Computed values

Crystal & Symmetry & System & Functional & Result & experimental value \\
\hline
magnesium sulfide (MgS) & F-43m & - & r2SCAN+rVV10 & average sound velocity v$_{m}$ 3.48 km/s; longitudinal sound velocity along the fastest direction 7.04 km/s; slowest speed of sound in any crystal direction 2.29 km/s; Z$_{ac}$ (polycrystalline) 13.6 MRayl; minimum lattice thermal conductivity at 300 K (Cahill model) 0.79 W m-1 K-1 & - \\
rutile tin dioxide & P4$_{2}$/mnm & - & r²SCAN & r2SCAN-BTE κ$_{l}$ ∥ a at 300 K 39.25 W m-1 K-1; component of the lattice thermal conductivity tensor along b at 300 K (DFT-r2SCAN, BTE) 39.25 W m-1 K-1; lattice thermal conductivity along the c axis at 300 K (BTE, r2SCAN) 59.83 W m-1 K-1; Λ at κ$_{cum}$/κ$_{L}$ = 0.5 (r2SCAN phonon BTE, 300 K) 80.5 nm; average lattice thermal conductivity κ$_{L}$ at 300 K without isotope scattering (Boltzmann transport equation, r2SCAN) 48.73 W m-1 K-1; r2SCAN BTE 4ph share of heat-carrying phonon scattering at T = 300 K 4.0 % & thermal conductivity = 55 W/(m K) (rutile, in the basal plane), thermal conductivity = 51.4 W/(m K) (tetragonal, single crystal, along c, 298 K, laser flash) \\
titanium trisulfide (TiS$_{3}$) & P2$_{1}$/m & temperature: 300 & HSE06+D3 & component of the lattice thermal conductivity tensor along c at 300 K (DFT-HSE06, BTE) 2.47 W m-1 K-1 & thermal conductivity = 3.5 W/(m K) (polycrystal, 95% dense, laser flash diffusivity from 323 K) \\
KLuTe$_{3}$Zn & Cmcm & - & r2SCAN+rVV10 & calculated E$_{g}$ 1.66 eV & - \\
As$_{2}$Ga$_{4}$SeSn & I-42m & - & r2SCAN+rVV10 & modulus of elasticity in shear 36 GPa; elastic modulus 90 GPa & - \\
F$_{4}$Rb$_{2}$V & I4/mmm & - & r²SCAN & formation energy per atom -3.05 eV atom⁻¹ & - \\
Li$_{8}$O$_{6}$Ta & P-1 & - & r²SCAN & volume per atom 8.6 Å³/atom & - \\
HfNTiZn(10-11) slab & P6$_{3}$mc & - & r²SCAN & surface energy σ 1.82 J m⁻² & - \\
Ga$_{2}$Mg$_{4}$Pr & Cmmm & - & Meep, on r2SCAN & wire grid polarizer contrast ratio at 365 nm 25.6 dB; pass-axis transmittance of the wire grid at 365 nm 72 % & - \\
SbTe$_{3}$(2 1 0) slab & P4/mmm & - & r2SCAN+rVV10 & WF 4.65 eV & - \\
NiO$_{10}$Se$_{2}$V$_{2}$ & P-1 & - & r2SCAN+U & modulus of elasticity in shear 50 GPa; elastic modulus 122 GPa & - \\
C$_{2}$TlZr$_{4}$ & Cmcm & - & r2SCAN, Reuss's bound at 300 K & bulk modulus (Reuss bound) at 300 K calculated with r²SCAN 148.2 GPa & - \\
chalcopyrite BeP$_{2}$Sn & - & - & HSE06 with spin-orbit coupling where it matters, at 300 K & density of states effective mass for electrons m$_{de}$ with the HSE06 hybrid functional 0.87 m_0 & - \\
Fe$_{4}$HfZr & F-43m & - & r²SCAN & crystallographic density D$_{x}$ 9.29 g/cc; energy relative to competing phases 3 meV/atom; cohesive energy 5.34 eV atom⁻¹; DOS(E$_{F}$) 0.55 per eV per atom & - \\
AlCaO$_{6}$ScSi & P2$_{1}$/c & - & r²SCAN & incompressibility 117 GPa & - \\
chalcopyrite As$_{2}$BeSi & - & - & HSEsol & calculated E$_{g}$ 1.55 eV & - \\
Cu$_{5}$Pt$_{7}$ & C2/m & - & r2SCAN+rVV10 & modulus of elasticity in shear 82 GPa; elastic modulus 221 GPa & - \\
Rb2ZnBr4 & Pnma & - & r²SCAN & formation energy per atom -1.64 eV atom⁻¹ & - \\
LaN$_{2}$Ti$_{2}$ & Immm & - & r²SCAN & magnetic moment 0.00 μ_B/atom & - \\
CaCd$_{3}$O$_{4}$ & Imm2 & - & r²SCAN & calculated E$_{g}$ 0.67 eV & - \\
HfO$_{4}$Sr$_{2}$ & P4$_{2}$/ncm & - & Boltzmann equation in r2SCAN & ratio of coherence conductivity κ$_{c}$ to total lattice thermal conductivity κ$_{L}$ at 300 K (BTE with the r2SCAN functional) 27.50 %; max-to-min anisotropy ratio of the phonon thermal conductivity at 300 K from r²SCAN BTE calculations 1.80; lattice thermal conductivity along the least conductive direction at 300 K (r2SCAN) 1.53 W m-1 K-1; mean relative phonon linewidth at 300 K (BTE, r2SCAN) 4.76 %; average κ$_{L}$ at 300 K (BTE, r2SCAN) 2.35 W m-1 K-1 & - \\
rock-salt TaC & Fm-3m & - & PBEsol & logarithmically averaged phonon energy ħω_log 22.9 meV; London penetration depth λ$_{L}$ in the clean limit 31 nm; superconducting coherence length in the clean limit 100 nm; spread of SC gap Δ(k) over the FS 26 %; electron–phonon coupling constant times mean square phonon energy 1182 meV² & - \\
double perovskite bismuth nickel manganese oxide & P2$_{1}$/c & - & r²SCAN & volume per atom 11.5 Å³/atom & - \\
Ba2CuSn3 & Fmmm & (010) surface & r²SCAN & surface energy σ 0.76 J m⁻² & - \\